Computed values

Compound & Space group & Case & Theory & Remark & Calculated smallest direct gap [eV] & lab value \\
\hline
Cs2SnCl6 & Fm-3m & (111) surface, 5.8 Å film & revPBE & - & 3.023 & bulk Cs2SnCl6 (Fm-3m): optical gap = 4.66 eV (diffuse reflectance) \\
ordered In$_{0.5}$Ga$_{0.5}$N & No. 26 & (010) facet, film thickness 11.7 Å & PBE0@PBE & - & 2.081 & In0.5Ga0.5N (alloy, wurtzite, P63mc): band gap = 1.75 eV (film, 295 K, optical absorption) \\
In3GaTe2Se2 & Cm & sheet, 2 layers & PBE0@PBE & - & 2.025 & - \\
ordered Ga$_{0.75}$Al$_{0.25}$As & No. 156 & - & GLLB-SC & - & 0.848 & Ga0.75Al0.25As (alloy, F-43m): band gap = 1.81 eV (film, 300 K, direct, reflectivity) \\
zinc-blende Si$_{0.5}$Ge$_{0.5}$ & No. 216 & (110) facet, 7.8 Å thick hydrogen-passivated film & PBE0@PBE & - & 2.485 & - \\
MoTe4Br & P-1 & sheet, 2 layers & PBE+D3(BJ) & - & 0.896 & - \\
Al$_3$P$_2$As & No. 44 & (010) facet, film thickness 11.8 Å & PBE0@PBE & - & 2.968 & - \\
CaCd2C3N6 & C2/m & (010) surface, 16.0 Å film & SCAN & - & 2.895 & - \\
CaZn2Sb2 & - & (10-11) film, about 14 Å thick, with Cd for the outermost Zn & r²SCAN & - & 0.802 & - \\
ordered Sr$_{0.5}$Ca$_{0.5}$O & No. 187 & (11$\bar{2}$0) facet, film thickness 3.4 Å & PBE+D3(BJ) & - & 0.741 & - \\
chalcopyrite lithium selenoindate & - & (110) facet, film thickness 6.3 Å & HSE06@PBE & - & 2.741 & bulk LiInSe2 (Pna21): band gap = 2.83 eV (298 K) \\
B3 magnesium selenide & - & (110) facet, film thickness 10.5 Å & PBEsol & - & 2.707 & bulk MgSe (zinc blende, F-43m): band gap = 4.05 eV (300 K) \\
InGaS3 & Cm & (010) surface, 7.7 Å film & PBEsol & - & 1.881 & bulk InGaS3 (P61): band gap = 2.73 eV (imaging spectroscopic ellipsometry) \\
trigonal Te & P3121 & (0001) surface, 6.0 Å film & LDA & doubtful & 0.967 & bulk Te (P3221): band gap = 0.33 eV \\
Al5P2As3 & Imm2 & - & HSE06@PBE & - & 2.126 & - \\
1T-stannic selenide & - & sheet, 1 monolayer & HSE06@PBE & - & 1.757 & bulk SnSe2 (CdI2 type, P-3m1): smallest direct gap = 1.97 eV (single crystal, 77 K, allowed direct transitions, optical absorption edge) \\
hexagonal antiperovskite Ba$_3$NSb & - & (11$\bar{2}$0) facet, film thickness 15.2 Å & HSE06 & - & 0.598 & - \\
B1 magnesium monosulfide & - & - & MS2 & - & 4.707 & - \\
Li4CaN2 & I41/amd & - & PBEsol & - & 1.573 & - \\
ordered Sn$_{0.5}$Ge$_{0.5}$Bi$_2$Te$_4$ & No. 12 & - & rev-vdW-DF2 & - & 0.397 & - \\
Cd2ZnSSe2 & I-4m2 & (100) surface, 10.5 Å film & HSE06@PBE & - & 2.246 & - \\
wurtzite aluminium antimonide & No. 186 & - & PBE0@PBE & - & 2.210 & AlSb (F-43m): smallest direct gap = 2.22 eV (300 K, optical) \\
ordered Sn$_{0.25}$Ge$_{0.75}$ & No. 160 & (11$\bar{2}$0) facet, 4.2 Å thick hydrogen-passivated film & r²SCAN & - & 2.159 & - \\
HfSiC$_2$ & No. 156 & (11$\bar{2}$0) facet, film thickness 8.4 Å & WC & - & 1.359 & - \\
ordered Mg$_{0.5}$Zn$_{0.5}$O & No. 123 & (110) facet, film thickness 8.5 Å & HSE06 & - & 4.286 & Mg0.5Zn0.5O (alloy, P63mc): band gap = 4.5 eV (film) \\
P-aurous bromide & - & sheet, N = 3 layers & PBE+D3 & - & 1.748 & - \\
wurtzite cadmium monosulfide & No. 186 & (10$\bar{1}$0) facet, film thickness 10.7 Å & revPBE+D3(BJ) & - & 1.637 & bulk CdS (wurtzite, P63mc): band gap = 2.42 eV (at Γ) \\
NaAsF$_6$ (sodium hexafluoroarsenate(V)) & No. 225 & (001) facet, film thickness 4.0 Å & HSE06 & - & 7.870 & - \\
B3 magnesium monoxide & - & - & PBEsol & - & 3.395 & MgO (Fm-3m): band gap = 7.8 eV (direct) \\
clinopyroxene magnesium metagermanate & No. 15 & (001) facet, film thickness 7.7 Å & PBE+D3(BJ) & - & 1.679 & bulk MgGeO3 (Pbca): optical gap = 5.68 eV (polycrystal, 295 K, diffuse reflectance) \\
Ca$_2$F$_3$Cl & No. 160 & - & HSE06@PBE & - & 7.300 & - \\
Al1 As2 Ga4 In1 P4 & Cm & (010)-oriented surface, 5.9 Å thick & HSE06@PBE & - & 0.979 & - \\